compound  symmetry  case  measured  method  remark  result
SnZnGe₂O₆  R3  -  -  DFT (LDA)  doubtful: it includes the strain energy of another functional's geometry  formation energy -1.8 eV/atom
YPtAlGe  Cmcm  (001)-plane biaxial strain: -4.5%  -  DFT-r2SCAN  -  calculated band gap 0.0 eV
KMg₄PAs₂  P4/mmm  -  -  DFT-PBEsol  -  formation energy -0.6 eV/atom
KLaSn₂O₆  I4̄2m  (001)-plane biaxial strain: -1%  -  MACE-MPA-0 (machine-learned potential)  -  energy relative to the unstrained cell 2.115 meV/atom; mean in-plane stress, positive in tension -2.532 GPa
Pb2Cd3SeTe4  Cm  -  -  DFT-HSE06  -  calculated smallest direct gap 1.940 eV
yttrium orthotantalate (YTaO₄)  P2₁  -  YTaO4 (P2/c): volume 12.22 Å³/atom (diffraction)  DFT-PBEsol  -  volume 12 Å³/atom
NaSrCoH₆  F4̄3m  -  -  MACE-MPA-0 (machine-learned potential)  -  volume 11 Å³/atom
MgZnSnAl2  I4mm  -  -  PET-OMAD-S (machine-learned potential)  -  formation energy 0.0 eV/atom
Na₂UBr₆  Fm3̄m  -  -  DFT-r2SCAN  doubtful  spin polarisation near the Fermi level 100 %
Si₂CN₄  Aea2  +1% strain applied along the [010] axis  -  SevenNet-l3i5 (machine-learned potential)  -  energy relative to the unstrained cell 1.506 meV/atom; uniaxial stress, positive in tension 3.608 GPa
Nb₂PdS₄  C2/m  -  -  DFT-r2SCAN  -  volume 18 Å³/atom
FeRhCu  P4/nmm  -  -  MACE-MPA-0 (machine-learned potential)  -  shear modulus (Hill average) 62.74 GPa; Young's modulus (Hill average) 165.1 GPa; elastic constant C11 259.9 GPa; elastic constant C12 74.73 GPa; elastic constant C13 124.8 GPa; elastic constant C33 180.7 GPa
LiNbFeSn  F-43m  -  -  WC  -  mean electron effective mass 0.37 m_e
Pd₄Ni  I4/mmm  -  -  HISS  -  net magnetic moment 0.5 μB/atom
In₃AlGaP₂As₃  Pm  -  -  DFT-r2SCAN  -  calculated band gap 0.7 eV
BaHfAs₂O₈  C2/m  -  -  MACE-MPA-0 (machine-learned potential)  without LO-TO splitting  highest zone-center phonon frequency 904 cm-1
CdHgZn₂Te₄  Cm  (001)-plane biaxial strain: +0.5%  -  Stillinger-Weber (force field)  -  volume 31 Å³/atom
ZnHgSSe  P3m1  -4.5% (101̄0) biaxial strain, out-of-plane dimension fixed  -  rVV10+U  -  hole mass (harmonic mean over directions) 0.149 m_e; energy relative to the unstrained cell 44.47 meV/atom; mean in-plane stress, positive in tension -6.798 GPa
ZrIrCuAl  P4₂/mmc  -  -  DFT-r2SCAN  -  volume 16 Å³/atom
C₄H₁₂CuN₂O₄  P2₁/c  external pressure of 0.5 GPa  -  DFT-r2SCAN  -  mean electron effective mass 4.72 m_e
CO2  Cmce  -  -  r²SCAN+D3(BJ)  -  calculated band gap 7.2 eV
Ta₄Pd  I4/m  -  -  BEEF-vdW  -  lowest optical phonon at the zone centre (negative if imaginary) 115.4 cm⁻¹
TiCo₂As₂  P3̄m1  +1.5% strain applied along the [11̄00] axis  -  mBEEF  -  calculated band gap 0.0 eV
Zn₄Cd₆SeSTe₈  P1  +1% (001) biaxial strain, out-of-plane dimension fixed  -  DFT-r2SCAN  -  mean distance to the nearest neighbour 2.623 Å; shortest distance from S to its first shell of neighbours 2.364 Å; longest distance from S to its first shell of neighbours 2.620 Å
Mg₅Lu  P4/mmm  -  -  DFT-r2SCAN  -  density 3.510 g/cm³; mean distance to the nearest neighbour 3.091 Å; lattice constant a 3.465 Å; lattice constant c 11.69 Å; mean distance from the Lu site to its 14 nearest neighbours 3.421 Å
CoNi₃Ge₂  P4mm  (001)-plane biaxial strain: +0.8%  -  DFT-PBEsol  -  volume 12 Å³/atom
LiGeBiSe3  P3m1  P3m1 order with 50% unlike pairs  -  BLYP  -  volume 28 Å³/atom
niobium(IV) sulfide (NbS₂)  Pa3̄  -  NbS2 (phase not stated): band gap 0 eV (a metal, no gap)  LDA (VWN)  -  calculated band gap 0.0 eV
TlGaF₆  R3̄  -  -  vdW-DF-cx  -  calculated smallest direct gap 2.596 eV
CoCuAl  Imma  -  -  MS-PBEl  doubtful: it includes the strain energy of another functional's geometry  formation energy -0.1 eV/atom
LaNiO₃  Imma  (001)-plane biaxial strain: -4.5%  -  SOGGA  -  density of states within about 0.2 eV of the Fermi level 0.278 states/eV per atom; energy relative to the unstrained cell 44.93 meV/atom; mean in-plane stress, positive in tension -15.64 GPa
GeSiCSn  I2₁2₁2₁  +1% strain applied along the [010] axis  -  DFT-r2SCAN  doubtful  hole mass (harmonic mean over directions) 0.236 m_e